Computed values

We ran DFT (r2SCAN) on Fe2Pt3Sn (Cmmm) and found that its V/N is 15.2 A^3/atom. We ran r2SCAN+rVV10 on Y3ZrO6(21-34) surface (R-3) and found that its surface energy per unit area is 1.26 J m-2. When K2InGaSn4 (P212121) is calculated with r2SCAN+rVV10, the κL along the highest-κ direction at room temperature (r2SCAN, BTE) is 1.19 W/(m K). We ran G₀W₀@r2SCAN on Ta2O3Cl3 (Amm2) (gap: G0W0, wavelength: 419, thickness: 500) and found that its calculated Eg (G0W0, target gap for shifting the spectrum) is 2.25 eV. When Sr2LaTi3O9 (P-3c1) (double counting: following, bands: r2scan, kelvin: 600, wavelength: 5000) is calculated with r2SCAN+DMFT at 600 K with no U on the anions, paramagnetic, from the conductivity under 0.5 eV, the plasma energy ħω_p from σ1(ω) below 0.5 eV in dynamical mean-field theory is 2.40 eV. We ran hybrid DFT (HSE06) on ZnGeAs2 (P-4m2) (temperature: 300) and found that its HSE06 κph(300 K) along the crystallographic c axis from the Peierls–Boltzmann equation is 20.62 W/(m K). In experiments on ZnGeAs2 (I-42d), the thermal conductivity is 11 W/(m K) (300 K). When In4GaN5 (Cmc21) is calculated with Meep, on r2SCAN with the gap of HSE06, the ER of the wire-grid polarizer (WGP) at 193 nm is 44.3 dB and the TM transmittance of the wire-grid polarizer at 193 nm is 27 %. When Li2Pd4As (P4/mmm) is calculated with DFT (r2SCAN), the formation energy from the elements is -0.41 eV per atom. When Sc2HfS4 (C2/m) is calculated with r2SCAN, for the best-conducting or the mean polarisation (remark: above a zero of ε1 at 1.94 eV that is too damped to count), the energy of the lowest-lying plasmon mode for the most conducting or the mean polarization is 20.08 eV. When ScSbO4(011) surface (P21212) is calculated with DFT (r2SCAN), the surface energy per unit area is 1.46 J m-2. We ran hybrid DFT (HSE06) on Na2Pd3PtSe6 (P-3m1) and found that its calculated E_gap is 1.43 eV. We ran DFT (r2SCAN) on SmHfZr4GeNbO16(010) surface (P2) and found that its surface energy per unit area is 1.07 J m-2. We ran r2SCAN, from the optical spectrum on B2 PdCu and found that its intraband plasma frequency is 6.04 eV. When B2AsP (P-4m2) is calculated with DFT (r2SCAN), the calculated density is 4.19 g/cm^3, the energy relative to competing phases is 31 meV per atom and the atomisation energy per atom is 4.92 eV per atom. We ran DFT (r2SCAN) on the (001) surface of CuB3S4 (C2/m) (remark: may be polar) and found that its surface energy per unit area is 0.47 J m-2. We ran Boltzmann equation in r2SCAN+rVV10 on SnGeSe2 (R3m) (temperature: 300) and found that its average κL at room temperature (BTE, r2SCAN) is 1.26 W/(m K), its smallest principal value of the lattice thermal conductivity tensor at room temperature from the Boltzmann transport equation with r²SCAN is 1.01 W/(m K), its lattice thermal conductivity anisotropy ratio κ_max/κ_min at room temperature (BTE, r2SCAN) is 1.37, its r2SCAN Boltzmann-equation mean phonon linewidth relative to frequency at room temperature is 6.51 % and its wave-like tunneling fraction of the lattice thermal conductivity at room temperature from the Boltzmann transport equation with r2SCAN is 18.70 %. When Li4RhH5 (I4/m) is calculated with DFT (r2SCAN), the incompressibility is 51 GPa. We ran DFT (r2SCAN) on NiHfGe2O7 (P1) and found that its calculated E_gap is 2.76 eV. When W29Si40Bi8As2 (P4/mmm) (gap: HSE06, wavelength: 365, period: 100, width: 30, height: 150) is calculated with Meep, on r2SCAN, the ER of the wire-grid polarizer (WGP) at 365 nm is 34.8 dB and the TM transmittance of the wire-grid polarizer at 365 nm is 64 %. We ran r2SCAN+rVV10 on Sn4S5(130) surface (I4/m) and found that its work function is 4.86 eV. We ran DFT (r2SCAN) on KZn4As2P(001) surface (P4/mmm) and found that its surface energy per unit area is 0.27 J m-2. We ran r2SCAN+rVV10 on NaLi2Bi (Fm-3m) and found that its calculated density is 4.91 g/cm^3, its energy relative to competing phases is -17 meV per atom and its atomisation energy per atom is 2.33 eV per atom. We ran vdW-DF-cx on 2H-SnS2 (P-3m1) and found that its calculated density is 4.45 g/cm^3 and its energy relative to competing phases is -48 meV per atom. In experiments on it, the density is 4.5 g/cm³ (berndtite, synthetic). We ran DFT (r2SCAN) on Fe7Ga (I4/mmm) and found that its V/N is 11.8 A^3/atom.